Q: What does GLLB-SC give for a sheet of orthorhombic germanium monosulfide [Pnma, no. 62] (1 layer)?
A: The calculated minimum direct band gap is 3.029 eV.
In the lab, bulk GeS (Pnma) shows a smallest direct gap of 1.7 eV (single crystal, 20 K, photoreflectance).

Q: What does PBE give for the (100) surface of LuTiO3Cl [C2/m] (14.3 Å film)?
A: The calculated minimum direct band gap is 1.403 eV.